Calculated properties

With r2SCAN meta-GGA, we obtain for Ba₄SbCl₅ in #71 a static k value of 8.9.

Calculations on ceria (CeO₂) (ε_biax = +1% in the (001) plane) with r2SCAN meta-GGA yield a volume of 13.6 A^3/atom. In the lab, unstrained CeO2 (Fm-3m) shows a volume of 13.18 Å³/atom (298 K, diffraction).

Calculations on SrCuInSe₃ in #11 with GGA-PBEsol yield a Voigt–Reuss–Hill shear modulus of 25.37 GPa, a Young's modulus (Voigt–Reuss–Hill average) of 64.64 GPa, a Poisson's ratio from the Hill-averaged bulk and shear moduli of 0.274, a polycrystalline longitudinal elastic wave velocity v_l of 3.743 km s⁻¹ and a transverse sound velocity v_t of the polycrystalline aggregate of 2.089 km s⁻¹.

With GGA-PBEsol, we obtain for LiInSSe in #24 (-1.5% [100] uniaxial strain) a computed electronic band gap of 1.85 eV.